{"formula": "CdMn3Se4", "sg": "P3m1", "case": "+2.4% biaxial strain in the (0001) plane", "xc": "DFT (PBE)", "lattice constant a [Å]": 4.356, "lattice constant c [Å]": 13.40}
{"formula": "Hf3GeO8", "sg": "P-43m", "xc": "DFT (PBE)", "lattice constant a [Å]": 5.060}
{"formula": "SrRuO3", "sg": "Cmcm", "xc": "DFT (PBEsol)", "lattice constant a [Å]": 3.206, "lattice constant b [Å]": 9.983, "lattice constant c [Å]": 7.389}
{"formula": "CuAl", "sg": "P-6m2", "xc": "r2SCAN meta-GGA", "lattice constant a [Å]": 2.750, "lattice constant c [Å]": 4.048}
{"formula": "MoFe2B4", "sg": "Immm", "xc": "DFT (PBEsol)", "lattice constant a [Å]": 2.963, "lattice constant b [Å]": 3.062, "lattice constant c [Å]": 12.51, "density [g/cm³]": 7.345, "mean distance to the nearest neighbour [Å]": 1.931, "shortest distance between two atoms [Å]": 1.780, "measured": "a = 2.987, b = 3.097, c = 12.75 Å (single crystal, 293 K, single-crystal X-ray diffraction, on the paper's own axes)"}
{"formula": "SnZrSi2O8", "sg": "Pmmm", "xc": "DFT (PBEsol)", "lattice constant a [Å]": 2.953, "lattice constant b [Å]": 6.414, "lattice constant c [Å]": 6.570, "density [g/cm³]": 5.258, "mean distance to the nearest neighbour [Å]": 1.886, "mean distance from Zr to its 6 nearest neighbours [Å]": 2.034}
{"formula": "B2 RhAl", "xc": "DFT (PBE)", "lattice constant a [Å]": 3.001, "measured": "a = 2.98 Å (CsCl type)"}
{"formula": "beta-Si3N4", "case": "S atom occupying a N lattice site (S_N) (site 2 of 2), 1 in every 16 substituted", "xc": "DFT (PBEsol)", "lattice constant a [Å]": 7.748, "lattice constant c [Å]": 2.949, "mean distance from the doped site to its 3 nearest neighbours [Å]": 2.151, "change in volume per atom [%]": 4.562}
{"formula": "Mo4S4SeTe3", "sg": "P3m1", "case": "Br atom occupying a Te lattice site (Br_Te) (site 3 of 3), 1 in every 9 substituted", "xc": "rev-vdW-DF2", "lattice constant a [Å]": 3.308, "lattice constant c [Å]": 26.12, "mean distance from the doped site to its 3 nearest neighbours [Å]": 2.638, "change in volume per atom [%]": -0.705}
{"formula": "Co3Pd2", "sg": "I4/mmm", "xc": "DFT (PBEsol)", "lattice constant a [Å]": 2.612, "lattice constant c [Å]": 17.89, "density [g/cm³]": 10.60, "mean distance to the nearest neighbour [Å]": 2.517, "shortest distance between two atoms [Å]": 2.386}
{"formula": "WMoN2", "sg": "Pmm2", "xc": "DFT (PBE)", "lattice constant a [Å]": 2.869, "lattice constant b [Å]": 2.875, "lattice constant c [Å]": 4.983}
{"formula": "Mo2S3Se", "sg": "Pmn21", "xc": "PBE+D3(BJ)", "lattice constant a [Å]": 3.179, "lattice constant b [Å]": 12.29, "lattice constant c [Å]": 5.501}
{"formula": "MgZnO2", "sg": "P-4m2", "case": "Au atom occupying a Mg lattice site (Au_Mg), with 25% gold", "xc": "DFT (PBE)", "lattice constant a [Å]": 3.351, "lattice constant c [Å]": 4.545, "mean distance from the doped site to its 4 nearest neighbours [Å]": 2.259, "change in volume per atom [%]": 3.983}
{"formula": "Li7VAs4", "sg": "C2/c", "xc": "DFT (PBEsol)", "lattice constant a [Å]": 13.27, "lattice constant b [Å]": 6.016, "lattice constant c [Å]": 11.91, "β of the conventional cell [°]": 116.7}
{"formula": "GeAsSe", "case": "nanosheet", "xc": "DFT (PBE)", "lattice constant a [Å]": 5.119, "lattice constant b [Å]": 10.37, "height between the outermost atoms [Å]": 3.430}
{"formula": "LiPdGaCl6", "sg": "P-31c", "case": "Ge atom occupying a Ga lattice site (Ge_Ga), 1 in every 4 substituted", "xc": "DFT (PBEsol)", "lattice constant a [Å]": 6.095, "lattice constant c [Å]": 11.00, "mean distance from the doped site to its 6 nearest neighbours [Å]": 2.394, "change in volume per atom [%]": 0.727}
{"formula": "Ta5Si3", "sg": "Fmmm", "case": "Ge atom occupying a Si lattice site (Ge_Si) (10-fold site), 1 in every 12 substituted", "xc": "DFT (PBEsol)", "lattice constant a [Å]": 9.203, "lattice constant b [Å]": 9.212, "lattice constant c [Å]": 11.82, "mean distance from the doped site to its 10 nearest neighbours [Å]": 2.776, "change in volume per atom [%]": 0.326}
{"formula": "ScSi2NbO8", "sg": "I-4m2", "case": "Ga atom occupying a Si lattice site (Ga_Si) (site 1 of 2), 1 in every 6 substituted", "xc": "r2SCAN meta-GGA", "lattice constant a [Å]": 6.501, "lattice constant c [Å]": 6.039, "mean distance from the doped site to its 4 nearest neighbours [Å]": 1.797, "change in volume per atom [%]": 2.176}
{"formula": "Li2NbBiO6", "sg": "R-3", "case": "Ti atom occupying a Nb lattice site (Ti_Nb), 1 in every 4 substituted", "xc": "DFT (PBE)", "lattice constant a [Å]": 5.255, "lattice constant c [Å]": 14.45, "mean distance from the doped site to its 6 nearest neighbours [Å]": 1.978, "change in volume per atom [%]": -0.492}
{"formula": "MgSnP2", "sg": "P3m1", "xc": "DFT (PBE)", "lattice constant a [Å]": 4.173, "lattice constant c [Å]": 6.819}
{"formula": "Mg4ZnO5", "sg": "R-3m", "xc": "DFT (PBE)", "lattice constant a [Å]": 3.019, "lattice constant c [Å]": 36.88, "density [g/cm³]": 4.151, "mean distance to the nearest neighbour [Å]": 2.126, "mean distance from Zn to its 6 nearest neighbours [Å]": 2.165}
{"formula": "Cu2InGaO4", "sg": "P-3m1", "xc": "DFT (PBE)", "lattice constant a [Å]": 3.189, "lattice constant c [Å]": 11.68}
{"formula": "ZnAl2S4", "sg": "R3m", "xc": "PBE+D3(BJ)", "lattice constant a [Å]": 3.644, "lattice constant c [Å]": 69.70, "density [g/cm³]": 3.077, "mean distance to the nearest neighbour [Å]": 2.291, "mean spacing of the layers [Å]": 11.62, "measured": "ZnAl2S4 (wurtzite, P63mc): density = 2.727 g/cm³ (prepared at 1100 C, X-ray diffraction)"}
{"formula": "ZnIn2S4", "sg": "I41/amd", "case": "Li atom occupying a Zn lattice site (Li_Zn), 1 in every 4 substituted", "xc": "DFT (PBEsol)", "lattice constant a [Å]": 7.469, "lattice constant c [Å]": 10.68, "mean distance from the doped site to its 4 nearest neighbours [Å]": 2.415, "change in volume per atom [%]": 0.458}
{"formula": "Mg2Zn3S5", "sg": "Cm", "case": "N atom occupying a S lattice site (N_S) (site 1 of 5), 1 in every 15 substituted", "xc": "r2SCAN meta-GGA", "lattice constant a [Å]": 6.633, "lattice constant b [Å]": 3.849, "lattice constant c [Å]": 15.87, "mean distance from the doped site to its 4 nearest neighbours [Å]": 2.006, "change in volume per atom [%]": -3.483}
{"formula": "SnSiS2Se2", "case": "nanosheet", "xc": "DFT (PBE)", "lattice constant a [Å]": 3.587, "lattice constant b [Å]": 6.270, "mean distance to the nearest neighbour [Å]": 2.453, "height between the outermost atoms [Å]": 2.961, "mean distance from Se to its 3 nearest neighbours [Å]": 2.588}
{"formula": "AuBe5-type ZrNi5", "case": "Ag atom occupying a Ni lattice site (Ag_Ni) (16-fold site), with 20% silver", "xc": "DFT (PBEsol)", "lattice constant a [Å]": 6.742, "mean distance from the doped site to its 16 nearest neighbours [Å]": 2.826, "change in volume per atom [%]": 6.306}
{"formula": "TaNb3C4", "sg": "P-6m2", "xc": "DFT (PBE)", "lattice constant a [Å]": 3.702, "lattice constant c [Å]": 8.867}
{"formula": "Zr3N4", "sg": "I41/amd", "case": "C atom occupying a N lattice site (C_N), 1 in every 16 substituted", "xc": "DFT (PBE)", "lattice constant a [Å]": 6.490, "lattice constant c [Å]": 9.187, "mean distance from the doped site to its 4 nearest neighbours [Å]": 2.236, "change in volume per atom [%]": 0.652}
{"formula": "Ti8Si7Ge", "sg": "P2/m", "case": "As atom occupying a Si lattice site (As_Si) (site 5 of 5), 1 in every 14 substituted", "xc": "DFT (PBEsol)", "lattice constant a [Å]": 7.506, "lattice constant b [Å]": 3.604, "lattice constant c [Å]": 8.585, "mean distance from the doped site to its 12 nearest neighbours [Å]": 2.767, "change in volume per atom [%]": 1.240}
{"formula": "ZnSe", "case": "film with its surfaces parallel to the (10-10) planes, ca. 10 Å thick", "xc": "DFT (PBE)", "lattice constant a [Å]": 4.043, "lattice constant b [Å]": 6.640, "mean distance to the nearest neighbour [Å]": 2.426, "height between the outermost atoms [Å]": 8.591}
{"formula": "Li2BaSrH6", "sg": "P4/mmm", "case": "O atom occupying a H lattice site (O_H) (site 3 of 3), with 16.7% oxygen", "xc": "DFT (PBEsol)", "lattice constant a [Å]": 3.692, "lattice constant c [Å]": 8.541, "mean distance from the doped site to its 2 nearest neighbours [Å]": 1.861, "change in volume per atom [%]": 1.262}